DFT results

According to r²SCAN, CrCu8 (space group I4/mmm) has a density of electronic states g(E) within roughly 0.2 eV on either side of the Fermi level of 0.326 states/eV per atom, a spin polarisation in the vicinity of the Fermi level of -7.09 % and a maximum site-projected spin moment of 3.553 μ_B. At the PBEsol level, La3Sn (space group Pm-3m) shows a unit cell dimension a of 4.948 Å, a density of 7.338 g cm⁻³ and an average nearest-neighbor distance ⟨dNN⟩ of 3.499 Å. Experiment gives it a = 5.125 Å (diffraction). At the SevenNet-0 (machine-learned potential) level, Ta5Mo (space group P-3m1) (remark: without LO-TO splitting) shows a highest optical phonon frequency at Γ of 133 cm⁻¹. At the MS2 level, Pt5Cd (space group P4/mmm) shows a density of electronic states g(E) within roughly 0.2 eV on either side of the Fermi level of 1.245 states/eV per atom. At the PBEsol level, CaGd2InS (space group P4/mmm) (remark: not the ground state) shows an E_form of -0.94 eV per atom. According to vdW-DF3-opt2, Sr2SBr2 (space group R-3m) has a frequency of the lowest Γ-point optical mode (negative values denote imaginary frequencies) of 57.49 cm⁻¹. According to PBEsol, SnGe2SiO8 (space group C2/m) has an E_form of -1.99 eV per atom. According to PBEsol, HfTiHg (space group P4/nmm) has a volume of 19.3 A^3/atom. At the OFR2 level, Ca2HfSe4 (space group I4/mmm) shows an E_form of -1.54 eV per atom. According to HSE06, BaInSiH (space group P3m1) has a volume of 23.3 A^3/atom. According to r²SCAN, MgPd2Cd3 (space group P6/mmm) (remark: without LO-TO splitting) has a highest optical phonon frequency at Γ of 244 cm⁻¹. According to HSE06, Y2Rh6BC (space group Fm-3m) has an E_form of -0.88 eV per atom.